Calculated properties

ReTiCa2O6 [P21/c, No. 14] by HSE → maximum local magnetic moment 1.38 μB, magnetization 0.00 T, ferromagnetic stabilization energy relative to the lowest competing magnetic order -64 meV per magnetic atom
AlVCo2 [Fm-3m, No. 225] by r²SCAN → maximum local magnetic moment 1.12 μB, magnetization 0.50 T, spin polarization ratio at the Fermi energy (absolute value) 100 %, ferromagnetic stabilization energy relative to the lowest competing magnetic order 106 meV per magnetic atom [measured: ordered moment = 0.92 μB (for Co), saturation moment per atom = 0.412 μB (L2_1/B2, partial B2 disorder)]
CrLi2O3 [R-3c, No. 167] by r²SCAN+U → maximum local magnetic moment 1.88 μB, magnetization 0.50 T, spin polarization ratio at the Fermi energy (absolute value) 100 %, ferromagnetic stabilization energy relative to the lowest competing magnetic order 20 meV per magnetic atom
V2NaF6 [C2/m, No. 12] by r²SCAN (remark: the magnetic order is undecided) → maximum local magnetic moment 1.88 μB, magnetization 0.51 T, ferromagnetic stabilization energy relative to the lowest competing magnetic order 0.0 meV per magnetic atom
AlNi16Co6Lu6 [Fm-3m, No. 225] by r²SCAN → maximum local magnetic moment 1.82 μB, magnetization 0.39 T, spin polarization ratio at the Fermi energy (absolute value) 36 %, ferromagnetic stabilization energy relative to the lowest competing magnetic order 32 meV per magnetic atom
CrMn2RbO6 [C2/m, No. 12] by r²SCAN → maximum local magnetic moment 2.50 μB, magnetization 0.00 T, spin polarization ratio at the Fermi energy (absolute value) 0.0 %, ferromagnetic stabilization energy relative to the lowest competing magnetic order -30 meV per magnetic atom
PdBaF4 [Cmc21, No. 36] by r²SCAN → maximum local magnetic moment 1.31 μB, magnetization 0.00 T, ferromagnetic stabilization energy relative to the lowest competing magnetic order -159 meV per magnetic atom
SnInGd2 [I4/mmm, No. 139] by r²SCAN → maximum local magnetic moment 7.48 μB, magnetization 0.00 T, spin polarization ratio at the Fermi energy (absolute value) 0.0 %, ferromagnetic stabilization energy relative to the lowest competing magnetic order -30 meV per magnetic atom
FeMn3Ba2As4 [P42/mcm, No. 132] by r²SCAN → maximum local magnetic moment 3.88 μB, magnetization 0.00 T, spin polarization ratio at the Fermi energy (absolute value) 0.0 %, ferromagnetic stabilization energy relative to the lowest competing magnetic order -312 meV per magnetic atom
MnO2 [Fd-3m] by r²SCANh → maximum local magnetic moment 2.57 μB, magnetization 0.00 T, ferromagnetic stabilization energy relative to the lowest competing magnetic order -4 meV per magnetic atom [measured: MnO2 (P42/mnm): ordered moment = 2.34 μB (for Mn)]
BiCoF6 [P-1] by r²SCAN+U → maximum local magnetic moment 3.15 μB, magnetization 0.00 T, ferromagnetic stabilization energy relative to the lowest competing magnetic order -7 meV per magnetic atom
GdTl4Te3 [I4/mcm, No. 140] by r²SCAN+rVV10 (remark: the magnetic order is undecided) → maximum local magnetic moment 7.17 μB, magnetization 0.35 T, spin polarization ratio at the Fermi energy (absolute value) 16 %, ferromagnetic stabilization energy relative to the lowest competing magnetic order 4 meV per magnetic atom
CrVO4H [Pc, No. 7] by r²SCAN+U → maximum local magnetic moment 2.41 μB, magnetization 0.76 T, ferromagnetic stabilization energy relative to the lowest competing magnetic order 3 meV per magnetic atom
GdKF4 [P4/mmm, No. 123] by r²SCAN → maximum local magnetic moment 6.88 μB, magnetization 0.87 T, ferromagnetic stabilization energy relative to the lowest competing magnetic order 0.0 meV per magnetic atom
MnCuSr2O5 [P42/mmc, No. 131] by r²SCAN → maximum local magnetic moment 2.58 μB, magnetization 0.00 T, spin polarization ratio at the Fermi energy (absolute value) 0.0 %, ferromagnetic stabilization energy relative to the lowest competing magnetic order -36.6 meV per magnetic atom
Cs3NiO6 [C2/c, No. 15] by r²SCAN+U (remark: the magnetic order is undecided) → maximum local magnetic moment 0.77 μB, magnetization 0.15 T